Computed values

ordered Hf0.5Zr0.5O2 (space group Pc, no. 7) | DFT (PBEsol) | volume: 11.1 Å³/atom
ordered PbSi0.5Ge1.5 (space group Cm, no. 8), +1.2% uniaxial strain parallel to [001] | DFT-LDA | volume: 26.2 Å³/atom
GaP (space group R-3m, no. 166), (11-20) biaxial strain, ε = -1% | DFT (PBEsol) | lowest optical phonon at the zone centre (negative if imaginary): 65.99 cm⁻¹
chalcopyrite ZnGeAs2 (space group I-42d) | DFT (PBE) (remark: without LO-TO splitting) | highest zone-center phonon frequency: 256 cm-1; vs measured: highest zone-centre phonon = 276 cm⁻¹ (room-temperature micro-Raman)
Li5PH2 (space group P4/mmm) | PBE+D3(BJ) (remark: without LO-TO splitting) | highest zone-center phonon frequency: 923 cm-1
MgI2, sheet, -1.6% uniaxial strain in its plane, at right angles to a shortest lattice vector | DFT (PBEsol) | calculated band gap: 3.47 eV
Mo2SSe3 (space group P-3m1) | PBE+D3(BJ) | formation energy: -0.75 eV/atom
HfC (space group Fm-3m, no. 225), at the lattice parameters of TaC | DFT (PBEsol) | bulk modulus: 390 GPa; vs measured: unstrained HfC (Fm-3m): bulk modulus = 241 GPa (298 K)
PbZrBr6 (space group P312, no. 149) | r2SCAN+D3(BJ) | hole mass (harmonic mean over directions): 1.715 m_e
MgCd3S2Se2 (space group Cm, no. 8), (001) biaxial strain, ε = -2% | SevenNet-l3i5+D3(BJ) (machine-learned potential) | energy relative to the unstrained cell: 3.302 meV/atom | mean in-plane stress, positive in tension: -1.003 GPa
C14 Laves phase MgZn2 | TPSS (remark: doubtful: it includes the strain energy of another functional's geometry) | formation energy: -0.12 eV/atom; vs measured: formation enthalpy = -32.7 kJ/mol (MgZn2 type (C14), 298 K)
ThRu2 (space group Fd-3m, no. 227), (001) biaxial strain, ε = +1% | r2SCAN meta-GGA | lowest optical phonon at the zone centre (negative if imaginary): 21.15 cm⁻¹
ordered MoS1.5Te0.5 (space group P3m1, no. 156), +0.5% uniaxial strain parallel to [11-20] | DFT-LDA | volume: 18.7 Å³/atom
NaLiNb2O6 (space group R3, no. 146), shear strain of +0.75% between the [0001] and [11-20] directions | DFT (PBE) | hole mass (harmonic mean over directions): 2.699 m_e | energy relative to the unstrained cell: 0.063 meV/atom | shear stress: 0.216 GPa
TiMo (space group C2/m, no. 12) | DFT-LDA | lattice constant a: 9.925 Å | lattice constant b: 3.094 Å | lattice constant c: 6.331 Å | density: 7.879 g/cm³ | mean distance to the nearest neighbour: 2.634 Å | β of the conventional cell: 110.7 °
ordered InTe0.5Se0.5 (space group P63mc, no. 186) | r2SCAN+D3(BJ) | hole mass (harmonic mean over directions): 0.184 m_e | shear modulus (Hill average): 13.37 GPa | Young's modulus (Hill average): 33.80 GPa | elastic constant C11: 60.50 GPa | elastic constant C12: 18.90 GPa